First-principles data

The (110) surface of Cs2MnBr6 (Fm-3m) (11.2 Å film) was studied in DFT-HSE06, where its calculated VBM–CBM gap equals 1.2 eV.
Within DSH, AlGaO3 (P2_1/m, #11) is found to have a calculated VBM–CBM gap of 7.2 eV. In the lab, AlGaO3 (alloy, R-3c) shows a band gap of 6.45 eV (film, XPS energy-loss onset).
The (11-20) surface of BaMoSbO6 (P312) (8.1 Å film) was studied in DFT-r2SCAN, where its calculated VBM–CBM gap equals 0.0 eV.
Within DFT-HSE06, the (311) face of L12 Pt3Ti (3.5 Å thick) is found to have a calculated VBM–CBM gap of 0.0 eV.
The (100) surface of Cu2GaAsSe4 (I-42m) (5.7 Å film) was studied in N12-SX, where its calculated VBM–CBM gap equals 0.5 eV.
The (11-20) face of Ge4Pd3 (R-3m, #166) (7.9 Å thick) was studied in DFT-HSE06, where its calculated VBM–CBM gap equals 0.0 eV.
Ge2Hf2PdPt (Cm, #8) was studied in PBEsol+DMFT, where its calculated VBM–CBM gap equals 0.8 eV.
Within DFT-HSE06, the (10-10) face of CoNbP (P-62m, #189) (10.4 Å thick) is found to have a calculated VBM–CBM gap of 0.0 eV.
PbPt6Sb3Zn2 (Pm, #6) was studied in DFT-HSE06, where its calculated VBM–CBM gap equals 0.0 eV.
The (010) face of ordered TiTa0.5Nb1.5 (P-1, #2) (16.0 Å thick) was studied in DFT-HSE06, where its calculated VBM–CBM gap equals 0.0 eV.
The (110) face of MgRhZr2 (P4mm, #99) (6.8 Å thick) was studied in DFT-PBEsol, where its calculated VBM–CBM gap equals 0.0 eV.
Cr5Os2S8W (P1, #1) was studied in DFT-r2SCAN, where its calculated VBM–CBM gap equals 0.0 eV.